Calculated properties

Task: estimate the SevenNet-l3i5 (machine-learned potential) result for A15 V$_{3}$Sb [Pm$\bar{3}$n, cubic].
Answer: average volume per atom 15 A^3/atom
Measurements on V3Sb (Pm-3n) find a volume of 15.07 Å³/atom (diffraction).